Calculated properties

Formula, Space group, Method, Volume [Å3/atom], experiment
Rb2CoMn2S4, No. 21, r2SCAN meta-GGA, 23.6, -
Lu5Re2O12, No. 12, DFT (PBEsol), 12.3, -
CrVO3, P21/c, r2SCAN+U, 9.9, -
hexagonal Laves phase CaMg2, -, DFT (PBE), 28.3, "volume 28.74 Å³/atom (293 K, diffraction)"